Calculated properties

crystal  symmetry  system  method  remark  result  experimental value
WZn2MnO6  P1  parallel magnetic moments  r²SCAN  -  magnetic moment per atom 0.50 μB per atom  -
BaCrF6  R-3m  spins ferromagnetic  PBEsol  -  magnetic moment per atom 0.25 μB per atom  -
MoAu  Pm-3m  -  LDA  without LO-TO splitting  highest Γ-point phonon frequency 115 cm⁻¹  -
GaZn2AgTe4  I-42m  -  r²SCAN  -  formation energy per atom -0.45 eV atom⁻¹  -
AlGaSb2  P63mc  -  r2SCAN+D3(BJ)  -  formation energy per atom 0.05 eV atom⁻¹  -
Cu2W3Ta  Cmmm  -  r²SCAN  -  density of electronic states g(E) within roughly 0.2 eV on either side of the Fermi level 0.658 states/eV per atom  -
NiCoGe2  P21/m  -  TM  doubtful: it includes the strain energy of another functional's geometry  formation energy per atom -0.26 eV atom⁻¹  -
Ge2H4O2SSe  Pc  -  GAM  -  directionally averaged hole effective mass (harmonic mean) 1.151 m_0  -
In3P2Sb  I4/mmm  -  MACE-MPA-0 (machine-learned potential)  without LO-TO splitting  highest Γ-point phonon frequency 226 cm⁻¹  In3P2Sb (alloy, F-43m): highest zone-centre phonon = 295 cm⁻¹ (film, room-temperature Raman scattering)
Hg2PbMgTe4  I-42m  -  B3LYP  -  mean atomic volume 40.1 A^3/atom  -
Ag5LaSe4  C2/m  -1.6% (100) biaxial strain  PBEsol  -  elastic strain energy 1.955 meV per atom; average in-plane stress (tensile positive) -0.836 GPa  -
W13Ta3  Amm2  -  r²SCAN  -  density of electronic states g(E) within roughly 0.4 eV on either side of the Fermi level 0.362 states/eV per atom  -
LiRb2NF6  Fm-3m  -  SCAN+rVV10  -  mean atomic volume 12.5 A^3/atom  -
BaSbAs  P21/m  -1% [001] uniaxial strain  r²SCAN  doubtful  density of electronic states g(E) within roughly 0.2 eV on either side of the Fermi level 0.292 states/eV per atom  -
InTiSc2  P4/mmm  constrained to the Sc2ZrIn lattice  LAK  -  density of electronic states g(E) within roughly 0.2 eV on either side of the Fermi level 1.164 states/eV per atom; avg. Fermi velocity v_F 2.847 10⁵ m/s  -
Cu2AgAsSe4  P-42m  -  r²SCAN  doubtful: it relaxed to a cell whose proportions differ from the given one's by over 8%  lowest ω_opt(Γ) (< 0 if imaginary) -58.93 cm⁻¹  -
Y2Ti6N  P-3m1  constrained to the Ti6In2N lattice  PBEsol  -  calculated band gap 0.00 eV  -
Ag2KPO4  I-42m  -  r²SCAN  -  mean atomic volume 14.3 A^3/atom  -
CoGe2  Cmce  +1% uniaxial strain along [100]  PBEsol  -  mean atomic volume 14.1 A^3/atom  -
NiK4P2  R-3m  constrained to the K4PtP2 lattice  HSE06  -  magnetic moment per atom 0.29 μB per atom  -
AgNi6Rh  P4/mmm  -  PBEsol  -  density of electronic states g(E) within roughly 0.2 eV on either side of the Fermi level 1.408 states/eV per atom; spin polarization ratio near the Fermi energy -55.76 %; largest atomic spin magnetic moment 0.787 μB  -
PtNiPdSi2  Pmc21  +1.2% (100) biaxial strain  rMS-RPBEl  -  density of electronic states g(E) within roughly 0.2 eV on either side of the Fermi level 0.161 states/eV per atom  -
ZrCo6Ge4Si2  P-6m2  +3% biaxial strain in the (0001) plane  PET-OMat-S (machine-learned potential)  -  elastic strain energy 22.97 meV per atom; average in-plane stress (tensile positive) 8.857 GPa  -
PdPt6  C2/m  -  SOGGA  doubtful: it includes the strain energy of another functional's geometry  formation energy per atom 0.00 eV atom⁻¹  -
RuCo2TiSi5  P3m1  -  PBEsol  -  density of electronic states g(E) within roughly 0.2 eV on either side of the Fermi level 0.491 states/eV per atom  -
TaCdI4  C2/m  -  r2SCAN+D3(BJ)  doubtful: a missing or small moment may come from starting with too little spin, or none  density of electronic states g(E) within roughly 0.2 eV on either side of the Fermi level 0.621 states/eV per atom  -
SnAg3Pt4  I4/mmm  (110) plane strained biaxially by +2.4%, remaining dimensions unchanged  AM05  doubtful: the k-mesh, or the interpolation on it, may be too coarse  density of electronic states g(E) within roughly 0.2 eV on either side of the Fermi level 0.376 states/eV per atom  -
SnMo2Se6  Cm  -1.6% (001) biaxial strain  rev-vdW-DF2  -  calculated band gap 0.00 eV  -
Pd10VTa  C2/m  -  PBEsol  -  mean atomic volume 14.5 A^3/atom  -
AlInSc2N4  Cm  -  PET-OMAD-S+D3(BJ) (machine-learned potential)  -  Voigt–Reuss–Hill shear modulus 135.7 GPa; Hill-averaged Young's modulus 333.1 GPa; ν_VRH 0.228; aggregate compressional wave velocity V_P 8.247 km/s; transverse wave speed c_T in a polycrystalline solid 4.898 km/s; Θ_D (elastic) 736.0 K  -
Pb2CdSnS4  R-3m  -  r²SCAN  -  Θ_D (elastic) 231.4 K  -
Ca2B2SiO7  P-421m  -2% [100] uniaxial strain  r²SCAN  -  mean atomic volume 10.1 A^3/atom  unstrained Ca2B2SiO7 (P-421m): volume = 10.19 Å³/atom (diffraction)